First-principles data

With r²SCAN, we obtain for tetragonal Na2MgZnSb2 [P-4m2] a volume of 26.3 Å³/atom.
With HSE, we obtain for hexagonal La3AgAl3Ge2 [P-62m] a DOS within ~0.2 eV of EF of 0.402 states/eV per atom.
With r²SCAN, we obtain for monoclinic ZnHgO2 [C2/c] (-3% isotropic strain within the (001) plane) (remark: doubtful: the result may have an error that comes from the set-up or the analysis) a lattice strain perpendicular to the (001) planes of 4.501 %.
Calculations on ScAlWO6 [P312] with LAK yield a computed minimum direct energy gap of 3.486 eV.
With HSE, we obtain for HgIn4As4S [R3m] a computed minimum direct energy gap of 0.334 eV.
Calculations on monoclinic NaLa2TaS6 [P21/c] with LDA yield a computed Eg of 1.12 eV.
Calculations on Ge2S3Te [Pmn21] (on the lattice of Sn2S3Te) with r2SCAN+rVV10 yield a DOS within ~0.4 eV of EF of 0.281 states/eV per atom.
With LDA, we obtain for RbAg3Te2 [P-3m1] (+0.8% biaxial strain in the (0001) plane) (remark: doubtful: it relaxed to a cell whose proportions differ from the given one's by over 8%) a strain-induced change in total energy of 0.335 meV atom⁻¹ and an average in-plane normal stress (+ tensile, − compressive) of 0.221 GPa.
With rev-vdW-DF2, we obtain for NiAs-type SnCu (+2% isotropic strain within the (0001) plane) a DOS within ~0.2 eV of EF of 0.339 states/eV per atom, an average band velocity magnitude at EF of 11.71 10⁵ m/s and an average in-plane normal stress (+ tensile, − compressive) of 2.849 GPa.
Calculations on orthorhombic RbAuSeS [Pmc21] with GGA-PBEsol yield a conduction-band effective mass of 0.62 m0.
Calculations on tetragonal AgCuCdSiS4 [I-4] with GGA-PBEsol yield a volume of 20.0 Å³/atom.
Calculations on tetragonal BaPbO3 [I4/mcm] with r²SCAN yield a volume of 15.8 Å³/atom. Measurements on BaPbO3 (C2/m) find a volume of 15.47 Å³/atom (diffraction).